First-principles data

Task: estimate the DFT (PBE) result for NbGa<sub>3</sub> (I4/mmm, #139).
Answer: density 7.796 g/cm³, mean distance to the nearest neighbour 2.705 Å, lattice constant a 3.825 Å, lattice constant c 8.796 Å and mean distance from the Ga site to its 12 nearest neighbours 2.844 Å
Measurements on it find a = 3.793, c = 8.705 Å (293 K, X-ray diffraction).

Q: What does PET-OMat-S (machine-learned potential) give for Fe<sub>4</sub>Pd (I4/mmm, #139)?
A: The lowest optical phonon at the zone centre (negative if imaginary) is 113.7 cm⁻¹.

Task: estimate the GFN1-xTB (tight binding) result for ZrMoS<sub>4</sub> (P-6m2, #187) (remark: doubtful: it relaxed to a cell whose proportions differ from the given one's by over 8%).
Answer: elastic constant C33 75.83 GPa and elastic constant C44 7.26 GPa

Q: What does r2SCAN meta-GGA give for TaVW2S8 (Pmm2) (on the lattice of TaNbW2S8)?
A: The net magnetic moment is 0.15 μB/atom.

Q: What does r2SCAN meta-GGA give for Sc2InGaO6 (Cm) (+1.5% uniaxial strain along [010]) (remark: doubtful)?
A: The hole mass (harmonic mean over directions) is 1.651 m_e.

Task: estimate the GFN1-xTB (tight binding) result for Y<sub>3</sub>Si<sub>6</sub>N<sub>11</sub> (P4bm, #100) (uniaxially strained by -2% along [001]).
Answer: calculated smallest direct gap 0.532 eV

Task: estimate the DFT (PBEsol) result for geikielite (magnesium titanium trioxide) (R-3, #148).
Answer: calculated smallest direct gap 3.560 eV
When it is measured, the band gap is 3.7 eV (geikielite).

Q: What does vdW-DF-cx give for NiSb₂Tl (P4̄m2)?
A: The lowest optical phonon at the zone centre (negative if imaginary) is 43.04 cm⁻¹.

Task: estimate the DFT (PBEsol) result for B<sub>3</sub>NAsSb (P3m1, #156).
Answer: volume 12.5 Å³/atom

Task: estimate the PBE0 result for Ga<sub>2</sub>HfZrP<sub>4</sub>F<sub>2</sub> (Imm2, #44) (under an applied pressure of 2 GPa).
Answer: calculated band gap 1.08 eV

Task: estimate the r2SCAN meta-GGA result for TaNb<sub>3</sub>Co<sub>8</sub> (P3m1, #156) (moments aligned ferromagnetically).
Answer: density of states within about 0.4 eV of the Fermi level 1.290 states/eV per atom, spin polarisation near the Fermi level -11.70 % and largest spin moment on one atom 1.580 μB

Q: What does DFT (PBEsol) give for Al<sub>3</sub>PAsSb (P3m1, #156)?
A: The shear modulus (Hill average) is 36.33 GPa, the Young's modulus (Hill average) is 92.47 GPa, the elastic constant C11 is 121.9 GPa, the elastic constant C12 is 42.31 GPa and the elastic constant C13 is 36.56 GPa.

Task: estimate the DFT (PBEsol) result for SnSi<sub>5</sub>Ge<sub>6</sub> (Pmm2, #25) (uniaxially strained by -1% along [100]).
Answer: longest distance from Ge to its first shell of neighbours 2.609 Å and mean transverse strain 0.204 %

Task: estimate the GW (G0W0@PBE) result for wurtzite gallium monoarsenide (P6<sub>3</sub>mc, #186).
Answer: calculated band gap 1.28 eV
As measured, GaAs (sphalerite, F-43m) has a band gap of 1.43 eV (at Γ).

Q: What does rev-vdW-DF2 give for tellurium(II) bromide (TeBr<sub>2</sub>) (P4<sub>2</sub>/mnm, #136) (in the unit cell of TeI<sub>2</sub>)?
A: The mean electron effective mass is 0.38 m_e.

Q: What does SevenNet-l3i5 (machine-learned potential) give for TaNb<sub>2</sub>N<sub>3</sub> (I4/mmm, #139) (remark: doubtful: it relaxed to a cell whose proportions differ from the given one's by over 8%)?
A: The volume is 11.3 Å³/atom.